crystal	symmetry	system	method	remark	result	experiment
L12 Mg3Sn	-	-	DFT-PBE	-	N(E) within ~0.2 eV of EF 0.407 states/eV per atom; mean carrier speed at the Fermi energy 9.648 10⁵ m/s; VRH shear modulus G 23.14 GPa; Hill-averaged Young's modulus 58.86 GPa; C11 77.42 GPa; C12 25.70 GPa	-
Mg2Cd3O5	I-4m2	at 12 GPa	DFT-PBE	-	mean atomic volume 14 Å3/atom	-
γ-CuI	F-43m	-1% biaxial strain in the (111) plane	RPBE+U	-	me* 0.20 m_0	unstrained CuI (F-43m): electron mass 0.3 m_e (quoted handbook value)
TiNbCo4	Pmma, #51	+2.4% biaxial strain parallel to (010)	DFT-PBEsol	-	strain component in the direction normal to (010) -1.762 %	-
W3VS4Se4	P-6m2, #187	-	DFT-PBE	doubtful: it includes the strain energy of another functional's geometry	E_form -0.7 eV per atom	-
RuCoSi4	R-3m	-	SCAN	-	N(E) within ~0.2 eV of EF 0.302 states/eV per atom	-
indium(II) selenide	F-43m, #216	-	r2SCAN+D4	-	E_form -0.3 eV per atom	InSe (R3m): formation enthalpy -0.6114 eV/atom (powder, 298 K, standard enthalpy from Barin's thermochemical tables)
SiSn	Cm	-0.75% uniaxial strain along [010]	DFT (LDA)	-	calculated band gap Eg 0.0 eV	-
BaSrZr2O6	P4/mmm, #123	-1.6% biaxial strain parallel to (110)	rigid-ion Morse (force field)	-	ΔE vs. the undeformed cell 8.302 meV per atom; mean in-plane stress σ∥ (positive = tensile) -5.866 GPa	-
sodium orthostannate	P-1, #2	under uniaxial strain of +1% in the [001] direction	DFT-PBE	-	unit-cell parameter a 5.937 Å; cell length b 5.948 Å; lattice constant c 9.060 Å; theoretical density 3.241 g/cm^3; average distance from each atom to its closest neighbor 2.155 Å; d_min(O–first shell) 1.971 Å	-
SnC3O8	C2/m, #12	-	DFT-r2SCAN	doubtful: it includes the strain energy of another functional's geometry	E_form 0.2 eV per atom	-
GaAl2As2Sb	Cm	-	DFT-PBE	-	mean atomic volume 26 Å3/atom	-
ScVZn2	P4/mmm, #123	FM state	DFT (LDA)	doubtful: it relaxed to a cell whose proportions differ from the given one's by over 8%	N(E) within ~0.4 eV of EF 0.925 states/eV per atom; largest local magnetic moment (spin contribution) 0.000 μ_B	-
In4Se3S	P3m1, #156	-	PBE+D3	-	calculated band gap Eg 0.4 eV	-
NdMo6Te8	R-3, #148	-	DFT-PBEsol	-	E_form -0.4 eV per atom	-
ilmenite NiTiO3	R-3	-1.2% uniaxial strain along [1-100]	DFT-PBE	-	mean atomic volume 10 Å3/atom	unstrained NiTiO3 (R-3): volume 10.08 Å³/atom (diffraction)